Computed values

ordered In₀.₅Ga₀.₅Sb [P3m1] was studied in DFT (PBEsol), where its atomic volume equals 31.6 Å³/atom. Within DFT (PBEsol), CoNiCu2Al4 [P4/mmm] (2 + 2 superlattice) is found to have a net spin moment of 0.06 μ_B/atom. Within PBE+D3(BJ), TaWSe₄ [P6̄m2] is found to have a density of states within about 0.4 eV of the Fermi energy of 0.364 states/eV per atom. Within MEAM (force field), copper (Cu) [Fm3̄m] is found to have an atomic volume of 11.8 Å³/atom. In the lab, it shows a volume of 11.79 Å³/atom (293 K, diffraction). Within HSE06 hybrid DFT, a sheet of CdCl2 (two layers, turned 180°, Cl over Cl) is found to have an IP of 8.94 eV. PbGeZn₂O₄ [P4mm] (SL with (m, n) = (1, 1)) was studied in DFT-LDA, where its electron band mass equals 0.72 mₑ. TiSnO₄ [I4̄m2] (SL with (m, n) = (1, 1)) was studied in DFT (PBEsol), where its theoretical density equals 5.027 g/cm^3, its average nearest-neighbor distance ⟨dNN⟩ equals 1.985 Å, its lattice parameter a equals 3.847 Å, its length of lattice vector c equals 10.29 Å, its avg. distance from Ti to its 6 NNs equals 1.979 Å and its avg. distance from Sn to its 6 NNs equals 2.050 Å. ordered LaPtSi₀.₅Ge₀.₅ [Pmm2] (SL with (m, n) = (2, 2)) was studied in r2SCAN meta-GGA, where its atomic volume equals 22.6 Å³/atom. ordered Na₀.₅Li₀.₅NbO₃ [R3] was studied in MACE-MPA-0+D3(BJ) (machine-learned potential), where its ΔEf equals -2.63 eV/atom. HfSeS [P3̄m1] (SL with (m, n) = (4, 4)) was studied in HSE06@PBE, where its calculated band gap equals 0.91 eV. ordered TiTa₀.₅Nb₀.₅CuRu [Pmmm] (SL with (m, n) = (1, 1)) was studied in WC (remark: doubtful: it includes the strain energy of another functional's geometry), where its ΔEf equals -0.21 eV/atom. half-Heusler HfPdSn [F4̄3m] was studied in DFT (PBEsol) (remark: doubtful), where its calculated band gap equals 0.41 eV.